Computed values

According to hybrid DFT (HSE06), LaSbTe (space group P4/nmm, no. 129) has a computed band gap of 0.00 eV.
According to r²SCAN+rVV10, U<sub>2</sub>H<sub>2</sub>IBr<sub>3</sub> (space group P3m1, no. 156) has a computed band gap of 1.09 eV.
According to hybrid DFT (HSE06), Ra2EuNbO6 (space group Fm-3m) has a computed band gap of 3.60 eV.
At the hybrid DFT (HSE06) level, the strontium indium neptunium chloride SrIn<sub>2</sub>NpCl<sub>8</sub> (space group P2/m, no. 10) shows a computed band gap of 0.00 eV.
At the hybrid DFT (HSE06) level, C<sub>16</sub>H<sub>6</sub>O<sub>8</sub>Pb<sub>2</sub> (space group C2/m, no. 12) shows a computed band gap of 3.25 eV.
Experimentally, Lu2O3 (Ia-3) has a band gap of 5.8 eV (cubic). According to hybrid DFT (HSE06), Lu2O3 (space group Ia-3) has a computed band gap of 5.36 eV.
At the hybrid DFT (HSE06) level, intermetallic MgIr<sub>2</sub>Sn<sub>2</sub> (space group Pmmn, no. 59) shows a computed band gap of 0.00 eV.
According to hybrid DFT (HSE06), Ni2CoSe2 (space group Ibam) has a computed band gap of 0.00 eV.
According to r²SCAN+rVV10, AlSAt (space group Pca2<sub>1</sub>, no. 29) has a computed band gap of 2.93 eV.
At the hybrid DFT (HSE06) level, the lead nickel chromium oxide PbNiCr<sub>2</sub>O<sub>8</sub> (space group P-3m1, no. 164) shows a computed band gap of 3.53 eV.
According to DFT (r2SCAN), NaMoTeO6 (space group P-31c) has a computed band gap of 0.53 eV.
At the r²SCAN+U level, MnP<sub>4</sub>O<sub>11</sub> (space group P-1, no. 2) shows a computed band gap of 4.15 eV.
At the hybrid DFT (HSE06) level, the chromium tin telluride CrSnTe<sub>3</sub> (space group R-3, no. 148) shows a computed band gap of 0.00 eV.
At the hybrid DFT (HSE06) level, the strontium cobalt oxide Sr<sub>6</sub>Co<sub>5</sub>O<sub>15</sub> (space group C2, no. 5) shows a computed band gap of 2.40 eV.
According to r²SCAN+rVV10, CaSbTe<sub>2</sub>F (space group P4/nmm, no. 129) has a computed band gap of 0.00 eV.
At the r²SCAN+rVV10 level, C<sub>7</sub>H<sub>9</sub>ClN<sub>4</sub>O<sub>2</sub> (space group P-1, no. 2) shows a computed band gap of 2.29 eV.
At the hybrid DFT (HSE06) level, the potassium palladium selenide K<sub>2</sub>Pd<sub>3</sub>Se<sub>4</sub> (space group Fddd, no. 70) shows a computed band gap of 1.46 eV.
At the r²SCAN+rVV10 level, NbAg<sub>3</sub>Br<sub>2</sub>Cl<sub>6</sub> (space group C2/m, no. 12) shows a computed band gap of 0.95 eV.
According to hybrid DFT (HSE06), the cobalt titanium selenide CoTi<sub>2</sub>Se<sub>4</sub> (space group C2/m, no. 12) has a computed band gap of 0.00 eV.
According to DFT (r2SCAN), intermetallic PtCu<sub>2</sub>Zn<sub>4</sub> (space group I4/mmm, no. 139) has a computed band gap of 0.00 eV.
According to hybrid DFT (HSE06), the thallium magnesium cadmium fluoride Tl<sub>3</sub>MgCd<sub>2</sub>F<sub>9</sub> (space group P-3m1, no. 164) has a computed band gap of 5.23 eV.
In experiments on GaSe (P63mc), the band gap is 3.5 eV (film, 1 layer, 77 K, scanning tunnelling spectroscopy). According to hybrid DFT (HSE06), δ-GaSe (space group P6<sub>3</sub>mc, no. 186) has a computed band gap of 1.87 eV.
At the DFT (r2SCAN) level, CrTlSeO<sub>6</sub> (space group P312, no. 149) shows a computed band gap of 0.00 eV.
According to GW (G0W0 from r²SCAN), InTiF5 (space group Immm) has a computed band gap of 4.37 eV.